DFT results

compound, symmetry, case, method, remark, V/N [Å³/atom], experiment
trigonal Al1 B3 N3 P1, P3m1, -, r2SCAN+D3(BJ), -, 13.1, -
monoclinic Mn1 Ni2 S6 Sn1, Cm, (001)-plane biaxial strain: -1.5%, rev-vdW-DF2, -, 16.7, -
trigonal Pb6 S5 Se1, P-3m1, -, PBEsol, -, 26.1, -
ScAlCO, R-3m, -, r2SCAN, -, 11.6, "volume = 11.55 Å³/atom (293 K, diffraction)"
In3AlO6, R3, +1.5% biaxial strain in the (11-20) plane, MACE-MPA-0 (machine-learned potential), -, 12.1, -
hexagonal C1 N4 Ta2 W3, P-6m2, (11-20)-plane biaxial strain: -2%, PBEsol, -, 10.2, -
rhombohedral Al1 As1 Au1 Cl1, R3m, -, PBEsol+D3(BJ), -, 23.4, -
Mg2Cu, P6222, +1% uniaxial strain along [1-100], PET-MAD-S 1.6 (machine-learned potential), -, 17.8, unstrained Mg2Cu (Fddd): volume = 18.22 Å³/atom (diffraction)
HfZrGeSnO8, I-4, -, SevenNet-0+D3(BJ) (machine-learned potential), -, 11.1, -
Li2NbSbO6, R3, -, SevenNet-l3i5 (machine-learned potential), -, 11.8, -
Pt3TeO6, R3, -, PET-OMat-S (machine-learned potential), -, 13.6, -
Y3Si2F, P-4m2, -, PBE, -, 23.6, -
tetragonal N2 Sc1 Y1, P4/mmm, +2% axial strain in the [110] direction, PBEsol, -, 13.0, -
orthorhombic silica, Pna2_1, +0.8% axial strain in the [001] direction, BKS (force field), doubtful: it relaxed to a cell whose proportions differ from the given one's by over 8%, 14.9, unstrained SiO2 (P3221): volume = 12.54 Å³/atom (diffraction)
trigonal Al1 N3 Sc2, P-3m1, P = 3 GPa, PBE, -, 10.4, -
cubic As1 Te1, Fm-3m, +0.8% axial strain in the [111] direction, CHGNet 0.3.0 (machine-learned potential), -, 26.1, -